Computed values

compound & symmetry & system & functional & mean atomic volume [Å^3/atom] & expt. \\
\hline
Cu2ZnSnS4 & I-4 & +4.5% uniaxial strain along [100] & PET-OMAD-S+D3(BJ) (machine-learned potential) & 19 & unstrained Cu2ZnSnS4 (I-4): volume 20.02 Å³/atom (293 K, diffraction) \\
S & #154 & - & r2SCAN+D3(BJ) & 24 & S (Fddd): volume 25.52 Å³/atom (diffraction) \\
B20 RuSi & - & +1% biaxial strain in the (001) plane & GGA-PBEsol & 13 & - \\
TlFeVF$_{6}$ & #74 & - & PBE+U & 17 & - \\